At the TPSS level, orthorhombic CoNiSi2 (space group Pmm2) (-1.5% uniaxial strain along [001]) shows a net magnetic moment of 0.09 μB per atom.

According to GGA-PBE, Ba2SiN2Cl2 (space group C2/m) has a volume of 26.8 Å³ per atom.

At the GGA-PBE level, TiGe3 (space group Pm-3n) shows a density of states within about 0.2 eV of the Fermi level of 1.060 states/eV per atom, a spin polarisation near the Fermi level of 13.87 % and a largest spin moment on one atom of 0.223 μB.

According to GGA-PBE, La3Ti2AlO9 (space group P-3m1) has a density of states within about 0.4 eV of the Fermi level of 0.389 states/eV per atom, a spin polarisation near the Fermi level of 12.60 % and a largest spin moment on one atom of 0.327 μB.

At the PET-OMat-S (machine-learned potential) level, CuBiS2 (space group Pnma) (+2.4% biaxial strain in the (001) plane) shows a volume of 22.8 Å³ per atom. When unstrained CuBiS2 (Pnma) is measured, the volume is 21.81 Å³/atom (diffraction).

At the GLLB-SC level, rhombohedral CaCdF4 (space group R-3m) (+1.5% biaxial strain in the (10-10) plane) (remark: doubtful) shows a hole mass (harmonic mean over directions) of 2.035 m_e.

According to MACE-MPA-0 (machine-learned potential), Sn2TeS (space group P4/mmm) (on the lattice of Pb2TeS) (remark: without LO-TO splitting) has a highest zone-center phonon frequency of 84 cm⁻¹.

According to GGA-PBEsol, orthorhombic MoNbO5 (space group Amm2) (+2.4% biaxial strain in the (001) plane, other dimensions held) has a net magnetic moment of 0.09 μB per atom.

At the rev-vdW-DF2 level, alpha-PbO (space group P4/nmm) (+0.75% biaxial strain in the (001) plane) shows a lowest optical phonon at the zone centre (negative if imaginary) of 81.60 cm⁻¹.

According to r²SCAN, rock-salt NaF (space group Fm-3m) (at 6 GPa) has a melting point of 1789 K. Measurements on NaF (NaCl structure, Fm-3m) at ambient pressure find a melting point of 980 °C.

At the LDA+U level, rhombohedral EuHfP2 (space group R-3m) (at 1.5 GPa) (remark: doubtful) shows a density of states within about 0.2 eV of the Fermi level of 0.226 states/eV per atom and a spin polarisation near the Fermi level of 32.54 %.

At the LDA level, rhombohedral As2Ga4NP (space group R3m) shows a density of states within about 0.2 eV of the Fermi level of 0.071 states/eV per atom.

At the LDA level, alpha-alumina (space group R-3c) (-2.4% biaxial strain in the (0001) plane) shows a hole mass (harmonic mean over directions) of 1.192 m_e, an energy relative to the unstrained cell of 19.11 meV/atom and a mean in-plane stress, positive in tension of -15.40 GPa.

According to rSCAN, Li3Ag3Sn2 (space group R3m) (+0.5% uniaxial strain along [1-100]) has a density of states within about 0.2 eV of the Fermi level of 0.243 states/eV per atom.

At the PBEsol+D3(BJ) level, hexagonal AlGa2P3 (space group P6_3mc) shows a hole mass (harmonic mean over directions) of 0.309 m_e.

At the GGA-PBE level, tetragonal BrCsF (space group I4/mmm) (+1.5% biaxial strain in the (001) plane, other dimensions held) shows a mean electron effective mass of 1.55 electron masses.

According to GGA-PBE, Nb (space group Im-3m) (at 8 GPa) has a density of states within about 0.2 eV of the Fermi level of 1.479 states/eV per atom and a mean Fermi velocity of 5.740 10⁵ m/s.

According to HSE, zircon-type scandium phosphate (space group I4_1/amd) (+1% biaxial strain in the (001) plane) has a theoretical smallest direct gap of 6.962 eV.

At the LDA level, perovskite KMgF3 (space group Pm-3m) shows a bulk modulus of 91 GPa. Experimentally, KMgF3 (Pm-3m) has a bulk modulus of 75 GPa (cubic perovskite, adiabatic).

At the rigid-ion Morse (force field) level, CoNi5O6 (space group P-3m1) shows a shear modulus (Hill average) of 112.0 GPa, a Young's modulus (Hill average) of 280.2 GPa, an elastic constant C11 of 338.9 GPa, an elastic constant C12 of 113.0 GPa, an elastic constant C13 of 110.5 GPa and an elastic constant C33 of 340.3 GPa.

According to TPSS, monoclinic BGaNP (space group Cm) (on the lattice of AlBNP) has a density of states within about 0.2 eV of the Fermi level of 0.133 states/eV per atom.

According to SevenNet-0+D3(BJ) (machine-learned potential), monoclinic Cd2F6Hg (space group C2/m) has a bulk modulus of 85 GPa.

At the GGA-PBE level, rhombohedral Al3Co8Zn2 (space group R3c) shows a largest spin moment on one atom of 1.740 μB.

According to GGA-PBE, monoclinic Al2GaN4Sc (space group Cm) (-1.5% uniaxial strain along [010]) has a volume of 11.9 Å³ per atom.

According to SevenNet-0 (machine-learned potential), Lu2Zr3Al3 (space group Amm2) (remark: doubtful: it relaxed to a cell whose proportions differ from the given one's by over 8%; without LO-TO splitting) has a highest zone-center phonon frequency of 275 cm⁻¹.

According to LDA, tetragonal SbTe4 (space group P4/mcc) (remark: without LO-TO splitting) has a highest zone-center phonon frequency of 153 cm⁻¹.

According to GGA-PBE, trigonal In3STe2 (space group P-3m1) has a volume of 28.4 Å³ per atom.

At the optB86b-vdW level, MgFeO2 (space group R-3m) (+3% uniaxial strain along [1-100]) shows a density of states within about 0.2 eV of the Fermi level of 0.469 states/eV per atom, a mean Fermi velocity of 1.915 10⁵ m/s, a spin polarisation near the Fermi level of -100 % and a largest spin moment on one atom of 3.551 μB.

According to GGA-PBE, trigonal GeIn6N8Zn (space group P3m1) (+2.25% shear strain between [1-100] and [0001]) has a mean distance to the nearest neighbour of 2.039 Å, a shortest distance from Zn to its first shell of neighbours of 2.032 Å and a longest distance from Zn to its first shell of neighbours of 2.065 Å.

At the GGA-PBEsol level, MgNiO2 (space group C2/m) (remark: not the ground state) shows a mean electron effective mass of 1.17 electron masses.

At the r²SCAN+rVV10 level, rhombohedral Ni2P2S3Se3 (space group R3) shows a volume of 19.9 Å³ per atom.

According to PBE+D3, rock-salt NaCl (space group Fm-3m) has a Poisson's ratio (Hill average) of 0.236, a longitudinal speed of sound in a polycrystal of 4.574 km/s, a transverse speed of sound in a polycrystal of 2.690 km/s and an elastic Debye temperature of 312.4 K. Experiment gives NaCl (Fm-3m) a Poisson's ratio of 0.252 (halite), a longitudinal speed of sound of 4.51 km/s (halite, 298 K, isotropic average from elastic moduli), a transverse speed of sound of 2.605 km/s (rock salt, 297 K, Hill average from single-crystal constants, resonance) and a Debye temperature of 281 K (298 K, calorimetric, room temperature fit).